- stillwellite-type BaBAsO₅: an estimate of Ce³⁺'s light (r2SCAN+U ΔSCF and a learned potential's force constants) estimated Stokes shift for trivalent cerium 0.41 eV, estimated bandwidth of each component of the Ce³⁺ emission doublet at 300 K 252 meV
- Sr₅Sb₂As (#62): DFT-HSE06 theoretical smallest valence-to-conduction band separation at the same k-point 0.86 eV
- Zn₂₃In₂O₂₆ (#38): DFT-HSE06 theoretical band-gap energy 2.18 eV
- RbAuO (#139): DFT-r2SCAN bulk modulus 31 GPa
- LaPd2Ge2 (I4/mmm): DFT-r2SCAN rigidity modulus 43 GPa, Young's modulus E 114 GPa
- Ca₂LaN₂ (#166): r2SCAN+rVV10 formation energy from the elements -1.17 eV per atom
- Hf₄Ni₁₅Sn (#123): DFT-r2SCAN theoretical band-gap energy 0.00 eV
- TiW₃ (#71), Hᵢ center: DFT-r2SCAN binding energy of a single interstitial H atom 0.09 eV, lattice volume expansion due to a single hydrogen interstitial 2.1 Å³, change in total magnetization of the cell upon insertion of one H atom 0.00 Bohr magnetons
- MgVO₂ (#141): r2SCAN+U ρ 4.58 g/cm^3, energy relative to competing phases 9 meV/atom
- CaMgC₃ (#11): DFT-r2SCAN optical dielectric constant calculated with r2SCAN 6.97
- zinc aluminum telluride (#40): DFT-HSE06 atomic volume 31.1 A^3/atom
- AgO2 (Pa-3): DFT-r2SCAN rigidity modulus 52 GPa, Young's modulus E 143 GPa
- Sr₂₀Ag₃₃ (#12): r2SCAN+rVV10 ρ 6.22 g/cm^3, energy relative to competing phases 33 meV/atom, E_coh per atom 2.94 eV per atom, N(EF) 0.38 per eV per atom
- iron(II) orthosilicate (#148): r2SCAN+U maximum on-site magnetic moment 3.34 Bohr magnetons, spontaneous magnetization 0.00 T, magnetic energy difference ΔE = E_other − EFM (lowest-energy other order) -22 meV per magnetic atom; vs experimental value: Fe2SiO4 (olivine, Pnma): ordered moment = 4.27 μB (for Fe, 40 K, neutron powder diffraction)
- Cu₂(HCO₃)(NO₃)₃ (#4): r2SCAN+U+rVV10 ρ 2.78 g/cm^3, energy relative to competing phases 22 meV/atom
- Cu₂NS₄(100) (#12): r2SCAN+rVV10 work function 4.15 eV